Computed values

[BLYP] Ag₃Co₄Ir(112̄0) (P3m1), 4.0 Å film (remark: doubtful): spin polarization P close to the Fermi level = -50.13 %
[PET-OMat-S (machine-learned potential)] In₅Ag₄ (C2/m) (remark: without LO-TO splitting): highest-frequency Γ mode without LO–TO splitting = 151 cm-1
[PET-OMat-S (machine-learned potential)] Zr₂AsN(110) (P4/mmm), 10.1 Å film: surface energy γ = -0.3 J/m^2
[HISS] Cd3Zn2Te5 (Cm): computed bandgap = 2.0 eV [experiment: Zn0.40Cd0.60Te (alloy, F-43m): band gap = 1.84 eV (film, 4.5 K, exciton photoluminescence plus binding energy)]
[DFT-HSE06] GdRu3B2 (P6/mmm), N substituting for B, 1 in 12: density of states N(E) averaged over approximately E_F ± 0.4 eV = 0.409 states/eV per atom, spin polarization P close to the Fermi level = 30.17 %, cell spin magnetic moment = 38.62 μ_B, maximum local spin moment = 7.199 μ_B
[DFT-HSE06] MoPd4 (R-3m), (10-11) surface, 4.7 Å film (remark: doubtful: it includes the strain energy of another functional's geometry): surface energy γ = 1.6 J/m^2
[DFT-r2SCAN] Ba₅P₄(001) (Cmce), 12.5 Å film: E_vac − E_CBM = 1.1 eV
[DFT-PBEsol] SnPd₁₄Zr (P4/mmm), neutral Oᵢ center, 32-atom cell, from the pure elements: E_form = 0.1 eV
[DFT-HSE06] CrMnAl (I4mm): density of states N(E) averaged over approximately E_F ± 0.4 eV = 0.436 states/eV per atom
[HSEsol] TiTaNbRh (F-43m), (110) surface, 8.9 Å film: density of states N(E) averaged over approximately E_F ± 0.2 eV = 0.677 states/eV per atom
[DFT-HSE06] ZnLi₂SiSeSTe₂ (P1): computed bandgap = 2.4 eV
[vdW-DF-C09] In₂Pt₃ (P6₃/mmc), Sn_{In} center (site 1 of 3), 1 in 16: density of states N(E) averaged over approximately E_F ± 0.4 eV = 0.228 states/eV per atom
[DFT-PBEsol] YSi₂ (Fddd): V/N = 19 Å³/atom [experiment: YSi2 (P6/mmm): volume = 17.53 Å³/atom (diffraction)]
[r²SCAN+D3(BJ)] GaIn₅P₆(100) (C2), 12.3 Å film: surface energy γ = 0.9 J/m^2
[optB86b-vdW] Rh₃Ge₂ (P3̄m1), Si_{Ge} center, 1 in 12 (remark: doubtful: it includes the strain energy of another functional's geometry): substitution energy E_sub = -0.7 eV
[DFT-r2SCAN] B-Nb₂O₅ (C2/c), Lu_{Nb} center, 1 in 8: substitution energy E_sub = 3.2 eV